Computed values

formula & symmetry & system & functional & remark & result & experiment \\
\hline
Se₆TeZn₇ & R3m, No. 160 & - & MACE-MPA-0 (machine-learned potential) & - & elastic constant C44 20.91 GPa; Poisson's ratio (Hill average) 0.304; longitudinal speed of sound in a polycrystal 4.103 km/s; transverse speed of sound in a polycrystal 2.175 km/s; elastic Debye temperature 249.0 K & - \\
HgSSeZn & P3m1, No. 156 & under biaxial strain of -1.5% in the (101̄0) plane & vdW-DF-C09 & without LO-TO splitting & top optical phonon 323 cm-1 & - \\
Mg₃MnO₄ (magnesium manganese oxide) & Cmmm, No. 65 & - & GGA-PBEsol & not the ground state & energy of formation -2.4 eV/atom & - \\
In2Al2NAs3 & P3m1 & - & vdW-DF-C09 & - & density of states within about 0.2 eV of the Fermi level 0.082 states/eV per atom & - \\
Al₂In₂STe₃ & P3m1, No. 156 & under biaxial strain of +1% in the (0001) plane & N12 & - & mean electron mass 0.17 m_e & - \\
Mo-Ir compound MoIr & Pnma, No. 62 & - & r²SCAN & - & reflectance at 589 nm 58.40 %; refractive index at 193 nm 1.237 & - \\
Al₄InP₂Sb₃ & Imm2, No. 44 & uniaxial strain ε = +0.75% along [001] & vdW-DF2 & doubtful: the gap is so narrow that the bands may be inverted & hole mass (harmonic mean over directions) 0.114 m_e & - \\
vacancy-ordered double perovskite Br₆Cs₂Te & - & uniaxial strain ε = +1.5% along [001] & r²SCAN0 & - & computed band gap 3.6 eV & unstrained Br6Cs2Te (Fm-3m): optical gap 2.68 eV (powder, UV-visible absorption) \\
Al₄CO₄ & Cmc2₁, No. 36 & - & r²SCAN & - & energy of formation -2.6 eV/atom & formation enthalpy -2303 kJ/mol, or -2.652 eV/atom (powder, 298.15 K, vapour pressure measurements) \\
Au-Cu compound AuCu₈ & I4/mmm, No. 139 & - & MS-B86bl & - & density of states within about 0.2 eV of the Fermi level 0.293 states/eV per atom & - \\
otavite (CCdO₃) & R3̄c, No. 167 & - & r²SCAN & - & computed smallest direct gap 4.175 eV & - \\
Ba2IrPtS6 & Fm-3m & - & BLYP & - & energy of formation -0.8 eV/atom & - \\
Nb-V compound NbV₅ & P3̄m1, No. 164 & uniaxial strain ε = +2% along [0001] & r²SCAN & - & mean transverse strain -0.818 % & - \\
Pd-In compound PdIn & Pm3̄m, No. 221 & - & r²SCAN & - & reflectance at 589 nm 44.34 %; refractive index at 589 nm 1.724; extinction coefficient at 589 nm 2.229; refractive index at 193 nm 1.691; extinction coefficient at 193 nm 2.206 & - \\
Nb2O5 & P-1 & at 16 GPa & DFT-LDA & - & hole mass (harmonic mean over directions) 1.010 m_e & - \\
NiIr5 & Cmmm & - & PET-OMAD-S (machine-learned potential) & - & volume 14 Å³/atom & - \\
As₅Ga₆P & Cm, No. 8 & under biaxial strain of -1% in the (010) plane & DFT-LDA & - & computed smallest direct gap 0.588 eV & - \\
Pt-Cu-Al compound PtCu₆Al & P6̄m2, No. 187 & - & PET-OMat-S (machine-learned potential) & without LO-TO splitting & top optical phonon 257 cm-1 & - \\
Sr-Ni-Cu compound Sr₂NiCu & P6₃/mmc, No. 194 & - & optB86b-vdW & - & density of states within about 0.2 eV of the Fermi level 0.776 states/eV per atom & - \\
C6H6Ga2F2O4 & P-1 & - & r²SCAN+D4 & - & mean electron mass 1.31 m_e & - \\
PbRuO₃ (lead ruthenium oxide) & Pnma, No. 62 & under 2 GPa & PBEsol+DMFT & - & largest lasting moment of a d shell in the paramagnet 0.850 μB; largest instantaneous moment of a d shell 1.692 μB; mass enhancement of the quasiparticles 1.923 & - \\
Nb-W-Mo compound Nb₂WMo₄ & Fmm2, No. 42 & under 6 GPa & LAK & - & density of states within about 0.2 eV of the Fermi level 0.501 states/eV per atom & - \\
ZrMo₂O₈ (zirconium molybdenum oxide) & P3̄m1, No. 164 & uniaxial strain ε = -2% along [112̄0] & rev-vdW-DF2 & - & lattice constant a 5.920 Å; lattice constant c 5.926 Å; density 3.847 g/cm³; mean distance to the nearest neighbour 1.793 Å; shortest distance from Mo to its first shell of neighbours 1.716 Å; longest distance from Mo to its first shell of neighbours 1.799 Å & unstrained ZrMo2O8 (phase not stated): density 3.9 g/cm³ \\
Ag3BiSe4 & P-43m & - & PET-MAD-S 1.6 (machine-learned potential) & - & longitudinal speed of sound in a polycrystal 2.960 km/s; transverse speed of sound in a polycrystal 1.085 km/s; elastic Debye temperature 120.1 K & - \\